DFT results

Task: estimate the GGA-PBE result for GaAs (R-3m).
Answer: vt (polycrystal) 2.736 km/s and Debye temperature from elastic wave velocities 311.2 K
Experiment gives GaAs (F-43m) a transverse speed of sound of 3.35 km/s (300 K) and a Debye temperature of 350 K.

Q: What does GGA-PBEsol give for CSi7 (Pm)?
A: The vt (polycrystal) is 5.066 km/s and the Debye temperature from elastic wave velocities is 648.8 K.

Task: estimate the PET-OMAD-S (machine-learned potential) result for Au2In3Sn (R-3m) (R-3m order with 50% unlike pairs).
Answer: vt (polycrystal) 1.112 km/s and Debye temperature from elastic wave velocities 130.8 K

Task: estimate the spline MEAM (force field) result for Si (Ia-3).
Answer: vt (polycrystal) 5.538 km/s and Debye temperature from elastic wave velocities 711.8 K
In the lab, it shows a Debye temperature of 517 K (polycrystal, calorimetric, low-temperature heat capacity). In the lab, Si (Fd-3m) shows a transverse speed of sound of 5.84 km/s.

Q: What does GGA-PBEsol give for Ta2SiGe (Pmmm)?
A: The vt (polycrystal) is 2.580 km/s and the Debye temperature from elastic wave velocities is 341.5 K.

Q: What does r²SCAN give for CuAl3 (P4/mmm)?
A: The vt (polycrystal) is 3.852 km/s and the Debye temperature from elastic wave velocities is 521.7 K.

Task: estimate the GGA-PBE result for ordered PbZr0.5Ti0.5O3 (Cm).
Answer: vt (polycrystal) 1.919 km/s and Debye temperature from elastic wave velocities 266.2 K

Task: estimate the GGA-PBEsol result for MgH2TeO5 (C2/c).
Answer: vt (polycrystal) 2.570 km/s and Debye temperature from elastic wave velocities 373.2 K

Task: estimate the r²SCAN result for GeZrO4 (Cmmm).
Answer: vt (polycrystal) 4.470 km/s and Debye temperature from elastic wave velocities 664.4 K

Q: What does GGA-PBE give for Si2CO6 (C2)?
A: The vt (polycrystal) is 4.803 km/s and the Debye temperature from elastic wave velocities is 715.2 K.

Q: What does GGA-PBEsol give for ordered AlP0.25As0.75 (Pmm2)?
A: The vt (polycrystal) is 3.475 km/s and the Debye temperature from elastic wave velocities is 409.0 K.

Task: estimate the r²SCAN result for ordered Ge0.5Sn0.5O2 (Cmmm).
Answer: vt (polycrystal) 4.221 km/s and Debye temperature from elastic wave velocities 636.0 K

Task: estimate the r²SCAN result for RuP2 (Pnnm) (constrained to the FeP2 lattice).
Answer: vt (polycrystal) 5.194 km/s and Debye temperature from elastic wave velocities 741.2 K

Q: What does GGA-PBEsol give for Ga4P3As (I-42m)?
A: The vt (polycrystal) is 3.362 km/s and the Debye temperature from elastic wave velocities is 404.4 K.

Task: estimate the GGA-PBE result for rock-salt InN (Fm-3m).
Answer: vt (polycrystal) 3.424 km/s and Debye temperature from elastic wave velocities 478.4 K
As measured, InN (wurtzite, P63mc) has a Debye temperature of 660 K (calorimetric, calorimetry).

Q: What does GGA-PBEsol give for FeF2 (P4_2/mnm)?
A: The vt (polycrystal) is 2.757 km/s and the Debye temperature from elastic wave velocities is 405.4 K.
As measured, FeF2 (P42/mnm) has a Debye temperature of 298 K.

Task: estimate the GFN1-xTB (tight binding) result for SnSi5C6 (P31m).
Answer: vt (polycrystal) 5.461 km/s and Debye temperature from elastic wave velocities 797.5 K

Q: What does GGA-PBEsol give for Ga3PAsSb (Imm2)?
A: The vt (polycrystal) is 2.800 km/s and the Debye temperature from elastic wave velocities is 322.7 K.

Q: What does GGA-PBEsol give for CsAg2I3 (Cmcm)?
A: The vt (polycrystal) is 1.011 km/s and the Debye temperature from elastic wave velocities is 99.53 K.

Q: What does r2SCAN+D3(BJ)-ATM give for Al3P2As (Imm2)?
A: The vt (polycrystal) is 4.161 km/s and the Debye temperature from elastic wave velocities is 498.6 K.

Task: estimate the GGA-PBEsol result for ordered InSe0.5S0.5 (Pmn2_1).
Answer: vt (polycrystal) 1.843 km/s and Debye temperature from elastic wave velocities 209.9 K

Task: estimate the GGA-PBEsol result for Nb2CuAl (Pmmm).
Answer: vt (polycrystal) 2.778 km/s and Debye temperature from elastic wave velocities 373.1 K

Task: estimate the GFN1-xTB (tight binding) result for B2PN (P-4m2).
Answer: vt (polycrystal) 7.823 km/s and Debye temperature from elastic wave velocities 1240 K

Task: estimate the GGA-PBE result for MgMnS2 (P-4m2).
Answer: vt (polycrystal) 2.620 km/s and Debye temperature from elastic wave velocities 313.1 K